Calculations on rock-salt tantalum carbide (Fm-3m, #225) (+1.6% (001) biaxial strain) with DFT-PBEsol yield a DOS near EF (about ±0.2 eV) of 0.322 states/eV per atom, an average band velocity magnitude at EF of 9.403 10⁵ m/s, a direction-averaged Drude plasma frequency of 8.159 eV, an unscreened plasma energy in the basal plane of 8.127 eV, a ħω_p,c of 8.222 eV and a mean ρ0 × λ over crystal directions of 7.033 10⁻¹⁶ Ω m². Experimentally, unstrained TaC (Fm-3m) has a plasma energy of 7.9 eV (fit to optical phase data).
With WC, we obtain for HfB (Fm-3m) (on the lattice of HfC) a DOS near EF (about ±0.2 eV) of 0.477 states/eV per atom and an average band velocity magnitude at EF of 7.443 10⁵ m/s.
Calculations on Cd2SnSSe2 (I4mm, #107) (fixed Pb2SnSSe2 cell) with DFT-r2SCAN yield a DOS near EF (about ±0.2 eV) of 0.146 states/eV per atom.
With RPBE, we obtain for body-centered cubic molybdenum (sheared by +4.5% between the [110] and [001] axes) a DOS near EF (about ±0.2 eV) of 0.628 states/eV per atom, an average band velocity magnitude at EF of 7.811 10⁵ m/s, a direction-averaged Drude plasma frequency of 8.453 eV, a mean ρ0 × λ over crystal directions of 6.118 10⁻¹⁶ Ω m², a strain energy Es of 10.50 meV per atom and a tangential stress of 4.308 GPa. Experiment gives Mo (Im-3m) a product of resistivity and mean free path of 6.2 10⁻¹⁶ Ω m² (film, 295 K, by Fuchs' model, Fuchs-Sondheimer fit of resistivity against thickness). Experiment gives unstrained Mo (Im-3m) a plasma energy of 5.78 eV (from infrared Drude fit, optical).
Calculations on B2 YTl with r2SCAN+rVV10 yield a DOS near EF (about ±0.2 eV) of 0.643 states/eV per atom and an average band velocity magnitude at EF of 4.359 10⁵ m/s.
Calculations on SrPb (Cmcm, #63) with DFT-PBEsol yield a DOS near EF (about ±0.2 eV) of 0.472 states/eV per atom, a Voigt–Reuss–Hill shear modulus of 18.07 GPa, a modulus of elasticity (Hill average) of 45.49 GPa, a Poisson's ratio (Voigt–Reuss–Hill average) of 0.259, a longitudinal sound speed in the polycrystalline material of 2.834 km s⁻¹ and a polycrystalline shear wave velocity of 1.617 km s⁻¹.
With DFT-PBEsol, we obtain for B2 CoAl (Pm-3m) (+1.5% biaxial strain in the (111) plane) a DOS near EF (about ±0.2 eV) of 0.441 states/eV per atom, an average band velocity magnitude at EF of 3.107 10⁵ m/s, a direction-averaged Drude plasma frequency of 4.021 eV, an unscreened plasma energy in the basal plane of 4.010 eV, a ħω_p,c of 4.043 eV and a mean ρ0 × λ over crystal directions of 16.88 10⁻¹⁶ Ω m².
Calculations on bcc tungsten (-3% (001) biaxial strain) with DFT-PBEsol yield a DOS near EF (about ±0.2 eV) of 0.479 states/eV per atom, an average band velocity magnitude at EF of 8.538 10⁵ m/s, a direction-averaged Drude plasma frequency of 8.334 eV, an unscreened plasma energy in the basal plane of 8.432 eV, a ħω_p,c of 8.135 eV and a mean ρ0 × λ over crystal directions of 6.895 10⁻¹⁶ Ω m². As measured, W (Im-3m) has a product of resistivity and mean free path of 10.1 10⁻¹⁶ Ω m² (film, by Fuchs' model, Fuchs-Sondheimer fit of resistivity against thickness). As measured, unstrained W (Im-3m) has a plasma energy of 6.2 eV (295 K, Drude fit) and a plasma energy of 6.41 eV (Drude fit by eye to infrared optical constants).